First-principles data

Formula & Symmetry & System & measured & Functional & Remark & Result \\
\hline
rhombohedral HgGaAlO$_4$ & R3m & - & - & DFT-LDA & - & mean electron effective mass 0.20 m_e \\
In4GaP5 & R3m & (11-20) surface, 4.2 Å film & bulk Ga0.2In0.8P (alloy, F-43m): band gap = 1.54 eV (single crystal, 300 K, direct, absorption) & PBE+D3(BJ) & - & calculated smallest direct gap 2.003 eV \\
CSi3 & P3m1 & (11-20) surface, 5.1 Å film & - & GGA-PBE & - & density of states within about 0.2 eV of the Fermi level 0.442 states/eV per atom \\
orthorhombic BaCaTi$_2$O$_6$ & Amm2 & - & - & r²SCAN & - & lattice constant a 7.797 Å; lattice constant b 5.580 Å; lattice constant c 5.634 Å \\
matlockite-type SrFCl & - & - & - & HSE06@PBE & - & calculated widest gap near the Fermi level 7.332 eV; calculated gap between filled and empty levels 7.332 eV \\
ScAlO3 & R-3 & neutral Al vacancy, 40-atom cell, from the pure elements & - & r²SCAN & doubtful: it includes the strain energy of another functional's geometry & formation energy 13.3 eV \\
CsLuS2 & P63/mmc & neutral S vacancy, 32-atom cell & - & HSE & - & calculated widest gap near the Fermi level 1.492 eV; calculated gap between filled and empty levels 0.000 eV \\
Pt & Fm-3m & (111) surface, 11.5 Å film & Pt (Fm-3m): mean surface energy = 2.28 J/m² (at the melting point) & GGA-PBEsol & doubtful: it includes the strain energy of another functional's geometry & surface energy 2.0 J/m2 \\
monoclinic IrBr$_3$ & C2/m & atomically thin sheet, 1-layer-thick film & - & SevenNet-0+D3(BJ) (machine-learned potential) & - & formation energy -0.4 eV/atom \\
cubic Y$_2$MgSe$_4$ & Fd-3m & - & - & GGA-PBE & - & bulk modulus 52 GPa \\
orthorhombic Ru$_5$Pt & Pmmn & (010)-oriented surface, 19.3 Å thick film & - & r²SCAN & - & work function 5.2 eV \\
simple cubic Ge & - & (111)-oriented surface, 9.2 Å thick film & - & GGA-PBEsol & - & density of states within about 0.2 eV of the Fermi level 0.690 states/eV per atom \\
rhombohedral MgCdTi$_2$O$_6$ & R3 & - & - & GGA-PBEsol & - & mean electronic relative permittivity 5.694; long-wavelength refractive index (mean over directions) 2.386; birefringence (extraordinary less ordinary index) -0.138 \\
orthorhombic Cu$_2$S & Cmcm & - & - & r²SCAN & - & lattice constant a 3.917 Å; lattice constant b 6.949 Å; lattice constant c 7.149 Å \\
monoclinic YSc$_2$AlN$_4$ & C2/m & - & - & GGA-PBE & - & mean electron effective mass 0.30 m_e \\
tetragonal SrHfO3 & I4/mcm & (100) surface, 11.6 Å film & SrHfO3 (Pnma): band gap = 6.1 eV (film, spectroscopic ellipsometry) & GGA-PBE & doubtful & calculated smallest direct gap 3.818 eV \\
monoclinic SnSi$_2$O$_6$ & C2 & substitutional P on the O site (site 2 of 3), 1 of 24 replaced & - & revPBE & - & net spin moment of the cell 1 μB; largest spin moment on one atom 0.736 μB \\
beta-BiI & C2/m & Sn substituting for Bi (3-fold site), 1 in 12 & - & rev-vdW-DF2 & - & substitution energy 0.6 eV \\
HfZrO4 & P-4m2 & neutral Li interstitial, 24-atom cell, from the pure elements & - & DFT-LDA & doubtful: it includes the strain energy of another functional's geometry & formation energy 1.3 eV \\
tetragonal VFe$_3$N & P4/mmm & - & - & MACE-MPA-0 (machine-learned potential) & - & volume 11 Å³/atom \\
Al2GaInP4 (11-20) & R3m & 3.9 Å film & - & r²SCAN & - & calculated band gap 2.3 eV \\
Na4Cl3Br & Immm & neutral Br vacancy, under -0.75% of biaxial strain in the (100) plane, 32-atom cell & - & GGA-PBE & - & largest spin moment on one atom 0.014 μB \\
orthorhombic Mn$_4$Co$_2$CuAuAl$_8$ & Fmmm & - & - & PET-OMat-S (machine-learned potential) & - & formation energy -0.3 eV/atom \\
SnSi4Ge5 & Cm & As substituting for Ge (next to 4 Si), 1 in 15 & - & PET-MAD-S 1.6 (machine-learned potential) & - & substitution energy 0.3 eV \\
CuAlTe2 & I-42d & (110) surface, 4.2 Å film & bulk CuAlTe2 (I-42d): band gap = 2.06 eV (approximate) & PBE+D3(BJ) & - & calculated smallest direct gap 1.784 eV \\
rhombohedral HfZrC$_2$ & R-3m & (10-10)-oriented surface, 4.7 Å thick film & - & GGA-PBEsol & - & surface energy 4.2 J/m2 \\
Pt5NiGe3Si & Amm2 & (010) surface, 6.9 Å film & - & MACE-MPA-0 (machine-learned potential) & - & surface energy 1.1 J/m2 \\
tetragonal Pb$_3$STe$_2$ & I4/mmm & (100)-oriented surface, 4.5 Å thick film & - & r2SCANh & - & calculated smallest direct gap 1.838 eV \\
tetragonal PdNiGaAl & P4mm & (110)-oriented surface, 4.2 Å thick film & - & PET-OMat-S (machine-learned potential) & - & surface energy 1.2 J/m2 \\
rhombohedral InGaTe$_2$ & R-3m & (11-20)-oriented surface, 4.2 Å thick film & - & GGA-PBEsol & - & calculated band gap 0.4 eV \\
AgTe3 & Im-3m & - & - & revPBE+D3(BJ) & - & bulk modulus 63 GPa \\
cubic In & Im-3m & (001)-oriented surface, 9.5 Å thick film & - & revPBE & - & density of states within about 0.2 eV of the Fermi level 0.452 states/eV per atom \\